Computed values

sodium indate [R-3m], +1% uniaxial deformation along [0001] | DFT (PBEsol) | average transverse strain -0.145 %
TaMo3 [Cmmm] | DFT (r2SCAN) | average volume per atom 16.2 Å³/atom
K2Se [Fm-3m], on the lattice of K2Te | DFT (PBEsol) | average nearest-neighbor distance 3.507 Å | average Se-site bond length (8 nearest neighbors) 3.507 Å
rock-salt tin selenide [Fm-3m] | DFT (LDA) | speed of sound (longitudinal, polycrystalline) 4.067 km s⁻¹ | transverse sound velocity v_t of the polycrystalline aggregate 2.318 km s⁻¹ | Debye temperature (elastic) 260.4 K; vs experimental value: SnSe (Pnma): transverse speed of sound 1250 m/s, or 1.25 km/s (ultrasonic pulse echo), Debye temperature 189 K (polycrystal, calorimetric, T^3 term of the low-temperature heat capacity); SnSe (α, Pnma): longitudinal speed of sound 2717 m/s
NbSiC2 [P-4m2] | optB88-vdW | electronic density of states near the Fermi level (within about 0.2 eV) 0.312 states/eV per atom
gamma-TiAl [P4/mmm], at 10 GPa | DFT (LDA) | average volume per atom 14.2 Å³/atom
tetragonal BaO2 [I4/mmm], +2.4% biaxial strain in the (001) plane | GW (G₀W₀@PBE) | calculated bandgap 3.77 eV
zinc silicon nitride [R-3m] | PET-OMAD-S (machine-learned potential) | lowest zone-centre optic mode frequency (negative when imaginary) 93.69 cm-1
Nb3Ir [Pm-3n] | DFT (PBEsol) | λ_ep 0.667 | electronic mean free path at room temperature 3.877 nm
CaF2 [Fm-3m], at 10 GPa | GLLB-SC | conduction-band effective mass 0.63 mₑ
hexagonal tantalum diboride, -1.2% uniaxial deformation along [11-20] | DFT (PBEsol) | electronic density of states near the Fermi level (within about 0.2 eV) 0.336 states/eV per atom | average Fermi velocity 8.792 10⁵ m/s | direction-averaged Drude plasma frequency 9.236 eV | direction-averaged resistivity scaling figure of merit (ρ_0λ) 5.778 10⁻¹⁶ Ω m² | energy difference ΔE with respect to the unstrained lattice 2.085 meV atom⁻¹ | uniaxial stress (tension positive) -6.399 GPa
Heusler TiRu2Al, same cell size and shape as WRu2Al | DFT (LDA) (remark: doubtful: the average over energy may be far from the value at the Fermi level itself, and can even change the other way) | electronic density of states near the Fermi level (within about 0.2 eV) 0.910 states/eV per atom
L10 PdAu | DFT (PBEsol) | calculated density 16.05 g/cm³ | average nearest-neighbor distance 2.805 Å | mean nearest-neighbour (NN) distance of palladium for a coordination number of 12 2.810 Å | mean nearest-neighbour (NN) distance of gold for a coordination number of 12 2.810 Å
zinc-blende Si0.5Ge0.5, under an applied pressure of 1.5 GPa | PBE0 | calculated bandgap 1.84 eV; vs experimental value: Si0.5Ge0.5 (alloy, amorphous): optical gap 1.43 eV (film, hydrogenated a-Si,Ge:H, about 50 at.% Ge, magnetron sputtered, Tauc plot)
zinc-blende ZnTe | vdW-DF-C09 | conduction-band effective mass 0.08 mₑ; vs experimental value: electron mass 0.12 m_e (cubic (Td), single crystal)
ordered Cd0.5Hg0.5S [P3m1] | DFT (PBEsol) | lowest zone-centre optic mode frequency (negative when imaginary) 30.48 cm-1
ordered Si0.5Sn0.5 [P63mc], under biaxial strain of +2.25% in the (0001) plane | DFT (PBEsol) | lowest zone-centre optic mode frequency (negative when imaginary) 45.39 cm-1
ordered Sc0.5In0.5N [P4/nmm] | MACE-MPA-0 (machine-learned potential) | elastic stiffness constant C44 116.0 GPa | Poisson's ratio (Voigt–Reuss–Hill average) 0.243 | speed of sound (longitudinal, polycrystalline) 6.892 km s⁻¹ | transverse sound velocity v_t of the polycrystalline aggregate 4.015 km s⁻¹ | Debye temperature (elastic) 574.7 K
AlB2-type TiB2 [P6/mmm], +2% biaxial strain in the (0001) plane | PET-OMat-S (machine-learned potential) | average volume per atom 8.8 Å³/atom; vs experimental value: unstrained TiB2 (P6/mmm): volume 8.59 Å³/atom (diffraction)
HfNiGe [F-43m] | DFT (PBE) | elastic stiffness constant C44 86.22 GPa | Poisson's ratio (Voigt–Reuss–Hill average) 0.261 | speed of sound (longitudinal, polycrystalline) 5.007 km s⁻¹ | transverse sound velocity v_t of the polycrystalline aggregate 2.849 km s⁻¹ | Debye temperature (elastic) 367.9 K
KSnAs [P63mc] | PBEsol+D3(BJ) | calculated bandgap 0.56 eV; vs experimental value: optical gap 0.65 eV (from a Tauc plot for an indirect gap, at an unstated temperature, by diffuse reflectance)
rock-salt MgS [Fm-3m] | GW (G₀W₀@PBE) | calculated minimum direct band gap 5.232 eV
B2NAs [P-4m2], +2% biaxial strain in the (100) plane, other dimensions held | GFN1-xTB (tight binding) | energy difference ΔE with respect to the unstrained lattice 12.83 meV atom⁻¹ | average of the two in-plane principal stresses (tension taken as positive) 10.20 GPa
VNb2CN2 [P-6m2] | DFT (PBEsol) | ρ(300 K) 16.4 μΩ-cm